First-principles data

With r2SCAN, we obtain for SrMn2N4 [I422] a shear elastic modulus of 36 GPa and an elastic modulus of 92 GPa.
Calculations on Ti5S2 [I4/mmm] with r2SCAN+rVV10 yield an incompressibility of 107 GPa.
With HSE06, we obtain for Ba2CaAs2 [P21/c] a calculated band gap Eg of 2.09 eV.
With r2SCAN, we obtain for a (001) slab of AlMoSi [I4mm] a surface formation energy of 1.52 J m-2.
Calculations on VTi3C3N [Pmmm] with r2SCAN yield a net spin moment of 0.00 Bohr magnetons per atom.
With DD-r2SCANH with spin-orbit coupling, we obtain for PtPbF6 [R-3] a calculated band gap Eg of 5.34 eV.
Calculations on HfTlB [R-3m] with r2SCAN yield a ΔHf of -0.45 eV atom⁻¹.
With r2SCAN+rVV10, we obtain for Mg5Ag4Na6Si5O20 [Pc] an atomic volume of 12.6 A^3/atom.
With r2SCANh, we obtain for TaTi7MgLu15O40 [P1] a calculated band gap Eg of 4.30 eV.
Calculations on Hf3GeO2(AsO4)4 [Cm] with HSE06 yield a calculated min. direct gap of 4.89 eV and a calculated band gap with SOC of 4.88 eV.
With PBEsol, we obtain for AuRhLaSi [Cmcm] a net spin moment of 0.00 Bohr magnetons per atom.
With PBEsol, we obtain for TaZr3N4 [Pm-3m] a calculated band gap Eg of 0.00 eV.
Calculations on Mo8ScPr4Li3O32 [C2] with r2SCANh (remark: 4f levels left out) yield a calculated band gap with SOC of 1.49 eV.
With r2SCAN, we obtain for OsBa2O6 [I4/m] (spin-unpolarized) a ΔHf of -2.08 eV atom⁻¹.
Calculations on ScZr3Fe2Al6 [R3m] with r2SCAN yield a shear elastic modulus of 84 GPa and an elastic modulus of 203 GPa.
With r2SCAN, we obtain for SnCaBa [P4/nmm] an atomic volume of 39.0 A^3/atom.
With r2SCAN, we obtain for PdCs2Si5S12 [I4/mcm] a ΔHf of -0.93 eV atom⁻¹.
With r2SCAN, we obtain for a (110) slab of VCrMgO4 [Imma] a H2O adsorption energy (ΔE_ads) at a cationic metal or metalloid center of -0.79 eV, a CO adsorption energy (ΔE_ads) at a cationic metal or metalloid center of -0.31 eV and a relative energy of adsorption ΔEad(CO) − ΔEad(H2O) at a surface metal or metalloid ion of 0.48 eV.
Calculations on Hf12N13 [R-3] with r2SCAN yield an incompressibility of 265 GPa.
Calculations on Pt5TiSi [P4/mmm] with PBEsol yield an incompressibility of 251 GPa.
With G₀W₀@r2SCAN (with r2SCAN's spin-orbit coupling added), we obtain for Cs2AsTe3 [P2_1/c] a calculated G0W0+SOC direct band gap of 1.82 eV and a calculated direct QP gap minus fundamental QP gap (G_0W_0, SOC included) of 0.09 eV.
With r2SCAN, we obtain for TlNaKRbF6 [P-1] a calculated band gap Eg of 4.41 eV.
With r2SCAN, we obtain for SrSi4O9 [Ama2] a mass density of 2.90 g/cm³, an energy above the convex hull of competing phases of 43 meV/atom and a cohesive energy of 6.36 eV atom⁻¹.
Calculations on zinc difluoride [P2_1/m] with HSE06 yield an atomic volume of 11.9 A^3/atom. When ZnF2 (P42/mnm) is measured, the volume is 11.56 Å³/atom (diffraction).